First-principles data

DSH predicts that orthorhombic NaHS (Aem2, No. 39) (in the unit cell of AgHS) has a calculated electronic band gap of 6.0 eV. HSE06+D3 predicts that ZrSe2 (R-3m) (remark: doubtful: two programs disagree under rev-vdW-DF2) has a calculated electronic band gap of 1.0 eV. In the lab, ZrSe2 (P-3m1) shows a band gap of 1.18 eV. hybrid DFT (HSE06) predicts that β-tridymite SiO2 (P63/mmc) (+3.6% shear strain between [1-100] and [0001]) has a calculated electronic band gap of 7.2 eV. Measurements on SiO2 (P3221) find an optical gap of 8.5 eV (the onset of absorption, not the exciton's peak, at 80 K, by optical absorption, on a single crystal). PBEsol+DMFT gives tetragonal NbZn2Al (P4/mmm, No. 123) a calculated electronic band gap of 0.0 eV. r2SCANh gives KInP2S7 (C2) (at 2 GPa) a calculated electronic band gap of 3.1 eV. vdW-DF-C09 gives tetragonal Sc2Ni4AlSi3 (P-4m2, No. 115) ([110]–[001] shear strain: +2.25%) a calculated electronic band gap of 0.0 eV. hybrid DFT (HSE06) predicts that cubic MoRu12 (Im-3, No. 204) (+1.5% equibiaxial strain in (001)) has a calculated electronic band gap of 0.0 eV. HSE12s predicts that orthorhombic BaZnInGa2 (Imm2, No. 44) has a calculated electronic band gap of 0.0 eV. optB88-vdW predicts that rhombohedral NaLi2Rh3Se6 (R-3, No. 148) has a calculated electronic band gap of 0.6 eV. r2SCANh gives cubic Ba2TlSbO6 (Fm-3m, No. 225) (-3% equibiaxial strain in (001)) a calculated electronic band gap of 1.4 eV. PBEsol0 predicts that RbLiGeF6 (P312) (+3% biaxial strain in the (11-20) plane, other dimensions held) has a calculated electronic band gap of 9.2 eV. DFT (LDA) predicts that monoclinic Li3Y3Pd2PtSi3 (Cc, No. 9) has a calculated electronic band gap of 0.7 eV.